First-principles data

gold(III) fluoride [R-3m] was studied in vdW-DF3-opt1, where its volume equals 17.9 Å³ per atom.
Within LDA, chalcopyrite silver indium selenide [I-42d] is found to have a volume of 27.0 Å³ per atom. As measured, it has a volume of 27.00 Å³/atom (diffraction).
ordered Mg<sub>0.5</sub>Zn<sub>0.5</sub>Se [R-3m] was studied in r²SCAN, where its volume equals 19.6 Å³ per atom.
Within GGA-PBEsol, CuGaSeTe [I212121] (+1.6% biaxial strain in the (100) plane) is found to have a volume of 24.4 Å³ per atom.
YVO4 [I41/amd] was studied in LDA, where its volume equals 12.8 Å³ per atom. In experiments on YVO4 (I41/amd), the volume is 13.28 Å³/atom (diffraction).
the Sc-Cu-Cd compound ScCu<sub>4</sub>Cd [F-43m] was studied in MS2, where its volume equals 14.0 Å³ per atom.
Within PET-OMat-S (machine-learned potential), hafnium thallium nitride (Hf2TlN) [P63/mmc] is found to have a volume of 17.2 Å³ per atom.
CGeSi<sub>4</sub> [Imm2] was studied in r²SCAN, where its volume equals 16.8 Å³ per atom.
SrVF6 [R-3m] was studied in SevenNet-l3i5+D3(BJ) (machine-learned potential), where its volume equals 13.1 Å³ per atom.
Within HSE06+D3(BJ), In3GaTe2S2 [Cm] is found to have a volume of 28.9 Å³ per atom.
kotulskite (PdTe) [P63/mmc] (-0.5% biaxial strain in the (0001) plane) was studied in N12, where its volume equals 20.8 Å³ per atom. Experiment gives unstrained PdTe (P63/mmc) a volume of 21.17 Å³/atom (diffraction).
rock-salt MgSe [Fm-3m] was studied in PBEsol+D3, where its volume equals 20.2 Å³ per atom.
Within mBEEF, the Mg-Zr-Pd-Ag compound MgZrPdAg [F-43m] is found to have a volume of 17.9 Å³ per atom.
Within MS-B86bl, Cd<sub>3</sub>STe<sub>2</sub> [P-3m1] is found to have a volume of 25.5 Å³ per atom.
ZnAl<sub>2</sub>SnSb<sub>4</sub> (zinc aluminum tin antimonide) [I-42m] was studied in r²SCAN, where its volume equals 30.5 Å³ per atom.
Within HSE, the Ca-Mg-Sc-In compound CaMgScIn [F-43m] is found to have a volume of 25.4 Å³ per atom.